formula; case; functional; calculated E_gap [eV]; expt.
sphalerite ZnTe; (001) biaxial strain, ε = +2.25%; HSE06@PBE; 1.97; unstrained ZnTe (zincblende, F-43m): band gap = 2.28 eV (300 K)
zincite (ZnO); (0001) biaxial strain, ε = +1.5%; GW (G0W0@PBEsol); 2.05; unstrained ZnO (P63mc): band gap = 3.4 eV